* ordered W0.2Mo0.8 [C2/m]: GGA-PBE volume per atom 15.8 A^3/atom
* ZnCd2SeTe2 [Imm2]: LDA volume per atom 28.8 A^3/atom
* 1T-VTe2 [P-3m1]: rev-vdW-DF2 volume per atom 24.7 A^3/atom; vs observed: VTe2 (C2/m): volume = 24.47 Å³/atom (diffraction)
* Al4Sr [I4/mmm]: PET-MAD-S 1.6 (machine-learned potential) volume per atom 22.2 A^3/atom
* ordered SnS1.25Se0.75 [Pm]: PBE+D3(BJ) volume per atom 23.7 A^3/atom
* BaHg [Pm-3m]: MACE-MPA-0 (machine-learned potential) volume per atom 37.1 A^3/atom
* NbSe2 [P63/mmc]: PBE+D3(BJ) volume per atom 20.5 A^3/atom; vs observed: volume = 21.44 Å³/atom (diffraction)
* LuNaS2 [R-3m]: GGA-PBEsol volume per atom 21.2 A^3/atom; vs observed: volume = 21.49 Å³/atom (293 K, diffraction)
* Cs2ClI [P4/mmm]: PET-OMAD-S (machine-learned potential) volume per atom 49.3 A^3/atom
* Mo3S5Se [Cm]: PET-OMAD-S+D3(BJ) (machine-learned potential) volume per atom 16.6 A^3/atom
* In4Si3GeO14 [R-3m]: SevenNet-0+D3(BJ) (machine-learned potential) volume per atom 10.0 A^3/atom
* AlB2-type HfB2 [P6/mmm]: GGA-PBEsol volume per atom 9.7 A^3/atom; vs observed: volume = 9.90 Å³/atom (diffraction)
* Ge2Si3 [C2/m]: MACE-MPA-0 (machine-learned potential) volume per atom 21.4 A^3/atom
* Cu2Pd5 [C2/m]: MEAM (force field) volume per atom 13.7 A^3/atom
* ordered Zr0.5Ti0.5O2 [C2/m]: GGA-PBE volume per atom 13.1 A^3/atom
* SnZrO4 [Cmmm]: rigid-ion Morse (force field) volume per atom 12.4 A^3/atom